First-principles data

[PBE0@PBE] Al5 Ga1 N3 P3 (space group No. 8), biaxially strained by -0.5% in the (001) plane: theoretical lowest direct bandgap = 1.695 eV
[revTPSS] NaCl-type MoN (remark: doubtful: it includes the strain energy of another functional's geometry): structural energy difference relative to the P63mc form = 400.1 meV/atom
[r²SCAN] In1 O3 Sc1 (space group No. 161) (remark: without LO-TO splitting): maximum zone-center phonon frequency (no LO-TO splitting) = 637 cm⁻¹
[PBE] CsK3Cl4 (space group R-3m), -2.4% uniaxial strain along [11-20], other dimensions held: harmonic mean of the directional hole effective masses = 1.832 m0, energy relative to the unstrained structure = 1.945 meV/atom, longitudinal stress in uniaxial tension (+) or compression (−) = -0.643 GPa
[PW91] Cl1 Cs2 I5 Sn1 (space group No. 107), pressurized to 4 GPa: V/N = 35.9 Å^3/atom
[PBEsol] CuAu-ordered Ga2AsP: V/N = 21.8 Å^3/atom
[PBEsol] Mg1 O8 Ti4 (space group No. 166), +1.6% biaxial strain in (0001), no Poisson relaxation: theoretical band gap = 0.00 eV
[PBE+U] F6 Ni2 Rb1 (space group No. 15): total magnetic moment per atom = 0.00 μB per atom
[r²SCAN] N3 Nb1 Ta5 (space group No. 8): theoretical band gap = 0.00 eV
[PBE] Mn1 Na1 O2 (space group No. 2), pressurized to 4.5 GPa: maximum site-projected spin moment = 3.491 Bohr magnetons; vs lab value: Mn1 Na1 O2 (P-1) at ambient pressure: ordered moment 2.92 μB (for Mn, neutron powder diffraction)
[PET-MAD-S 1.6 (machine-learned potential)] Al1 Ga3 N4 (space group No. 65), cell parameters taken from Sc3AlN4: minimum optical phonon frequency ω_min at the Γ point (imaginary modes negative) = -137.3 cm⁻¹
[PBE] D023 HfAl3 (space group I4/mmm): density of states within about 0.2 eV of the Fermi energy = 0.297 states/eV per atom, GH = 81.84 GPa, Young's modulus (Voigt–Reuss–Hill average) = 195.0 GPa, elastic tensor component C11 = 206.5 GPa, elastic tensor component C12 = 65.63 GPa, elastic tensor component C13 = 50.10 GPa
[PW91] Hf1 Nb2 O8 Zr1 (space group No. 25), biaxially strained by -1% in the (001) plane: energy relative to the unstrained structure = 3.610 meV/atom, average in-plane stress (σxx + σyy)/2 (tensile > 0) = -5.413 GPa
[PET-OMAD-S (machine-learned potential)] wurtzite BeO: V/N = 6.9 Å^3/atom; vs lab value: volume 6.90 Å³/atom (diffraction)
[PET-OMat-S (machine-learned potential)] Al4 Ga1 N5 (space group No. 160): incompressibility = 186 GPa
[PBEsol] Mo5 N6 Ta1 (space group No. 12), +2.4% uniaxial strain parallel to [010]: density of states within about 0.4 eV of the Fermi energy = 0.439 states/eV per atom, energy relative to the unstrained structure = 7.616 meV/atom, longitudinal stress in uniaxial tension (+) or compression (−) = 10.36 GPa
[mBJ] CsAgPb2I6 (space group P4/mmm): harmonic mean of the directional hole effective masses = 0.805 m0
[PBE] TaNb3Bi4 (space group Pmm2), at 3 GPa: V/N = 22.6 Å^3/atom
[HSE06@PBE] Mg3ZnO4 (space group Pm-3m), +2% biaxial strain in the (001) plane: theoretical band gap = 3.74 eV
[r²SCAN] Al4 As3 Sb1 (space group No. 38): theoretical band gap = 1.20 eV
[mBJ] C5 Si4 Sn1 (space group No. 44), biaxially strained by +1% in the (001) plane (remark: doubtful): harmonic mean of the directional hole effective masses = 0.661 m0
[PBEsol] GeSi3O8 (space group C2/m), at 6 GPa: cell length a = 8.415 angstrom, unit-cell parameter b = 5.451 angstrom, lattice parameter c = 4.221 angstrom, D_calc = 4.887 g/cc, ⟨dNN⟩ = 1.772 angstrom, minimum first-shell distance around O = 1.756 angstrom
[PBEsol] CuAl2O4 spinel (remark: not the ground state; doubtful): density of states within about 0.4 eV of the Fermi energy = 0.471 states/eV per atom
[PBEsol] layered LiNbO2: cell length a = 2.890 angstrom, lattice parameter c = 10.38 angstrom, D_calc = 5.831 g/cc, ⟨dNN⟩ = 2.109 angstrom, minimum first-shell distance around Li = 2.103 angstrom, longest Li–neighbour distance in the first coordination sphere = 2.103 angstrom; vs lab value: a = 2.906, c = 10.447 Å (hexagonal, X-ray powder diffraction)
[PBE] Al5 Co1 Ni3 Ru1 (space group No. 38), +3% uniaxial strain parallel to [010]: total magnetic moment per atom = 0.08 μB per atom
[PET-MAD-S 1.6 (machine-learned potential)] WZ AlAs, -3.6% uniaxial deformation along [11-20], cell otherwise fixed: energy relative to the unstrained structure = 12.47 meV/atom, longitudinal stress in uniaxial tension (+) or compression (−) = -5.018 GPa
[r²SCAN] N4 Nb1 Ta2 Ti1 (space group No. 10), pressurized to 1.5 GPa: V/N = 10.4 Å^3/atom
[MACE-MPA-0 (machine-learned potential)] Ge3 S1 Te2 (space group No. 139): elastic tensor component C44 = 16.32 GPa, Poisson's ratio (Hill) = 0.262, vL (polycrystal) = 4.056 km s⁻¹, vt (polycrystal) = 2.305 km s⁻¹, Debye temperature from elastic constants = 261.6 K
[r²SCAN] Co1 F5 Ga1 (space group No. 63): maximum site-projected spin moment = 2.780 Bohr magnetons
[PBE+D4] As2 S3, two-dimensional crystal, ΔL/L0 = +2% along the in-plane direction orthogonal to a shortest lattice vector, other dimensions clamped: IP = 5.80 eV
[PBEsol] Al1 Br6 Cr1, two-dimensional crystal, cell parameters taken from CrFeBr6: total magnetic moment per atom = 0.38 μB per atom
[optB88-vdW] Bi3 Cl1 I2 Sn6 (space group No. 12), pressurized to 0.5 GPa: theoretical band gap = 0.00 eV